Q: What does SevenNet-0 (machine-learned potential) give for ScCu4Al (F-43m) (remark: without LO-TO splitting)?
A: The top optical phonon is 321 cm-1.

Task: estimate the MACE-MPA-0 (machine-learned potential) result for BiPtTe (Pmn21, No. 31) (remark: without LO-TO splitting).
Answer: top optical phonon 144 cm-1

Q: What does PET-OMAD-S (machine-learned potential) give for Ti3Sc2N4 (P-3m1, No. 164) (remark: without LO-TO splitting)?
A: The top optical phonon is 604 cm-1.

Task: estimate the r2SCAN meta-GGA result for ScAlN2 (R3m) (at 3 GPa) (remark: without LO-TO splitting).
Answer: top optical phonon 722 cm-1

Q: What does DFT (PBEsol) give for CoSi (Immm, No. 71) (on the lattice of RuSi) (remark: doubtful: differences from other cells or methods may come from unequal k-meshes, smearings or other settings; without LO-TO splitting)?
A: The top optical phonon is 444 cm-1.
Experiment gives unstrained CoSi (B20 cubic, P213) a highest zone-centre phonon of 423.4 cm⁻¹ (single crystal, 40 K, inelastic neutron scattering).

Task: estimate the r²SCAN+D3(BJ) result for Sn3SSe5 (P3m1) (remark: without LO-TO splitting).
Answer: top optical phonon 316 cm-1

Q: What does MACE-MPA-0 (machine-learned potential) give for PtAgIrNb (Pmmm, No. 47) (remark: without LO-TO splitting)?
A: The top optical phonon is 203 cm-1.

Task: estimate the r2SCAN meta-GGA result for HgCdSTe (Pmm2, No. 25) (+1.6% biaxial strain in the (001) plane, other dimensions held) (remark: without LO-TO splitting).
Answer: top optical phonon 243 cm-1

Q: What does r2SCAN meta-GGA give for Mo4Nb (R-3m, No. 166) (on the lattice of VMo4) (remark: without LO-TO splitting)?
A: The top optical phonon is 276 cm-1.

Task: estimate the PET-OMat-S (machine-learned potential) result for ordered Ta0.75Nb0.25Cr2 (P-4m2, No. 115) (remark: without LO-TO splitting).
Answer: top optical phonon 401 cm-1

Task: estimate the PET-OMat-S (machine-learned potential) result for SbAsO4 (I41md, No. 109) (on the lattice of RuAsO4) (remark: without LO-TO splitting).
Answer: top optical phonon 875 cm-1

Q: What does MACE-MPA-0 (machine-learned potential) give for AlTiO3 (R-3, No. 148) (-0.5% biaxial strain in the (0001) plane) (remark: without LO-TO splitting)?
A: The top optical phonon is 700 cm-1.

Q: What does r2SCAN meta-GGA give for CdAu3Sc4 (R-3m, No. 166) (at 3 GPa) (remark: without LO-TO splitting)?
A: The top optical phonon is 230 cm-1.

Task: estimate the DFT (PBEsol) result for Cu3Si (Pm-3m, No. 221) (remark: without LO-TO splitting).
Answer: top optical phonon 281 cm-1

Task: estimate the DFT (PBEsol) result for Ag2Cd2In2TeSe5 (P1) (remark: without LO-TO splitting).
Answer: top optical phonon 216 cm-1

Q: What does PET-OMat-S (machine-learned potential) give for AlCo2Si2 (P-3m1, No. 164) (+1.5% biaxial strain in the (10-10) plane, other dimensions held) (remark: without LO-TO splitting)?
A: The top optical phonon is 388 cm-1.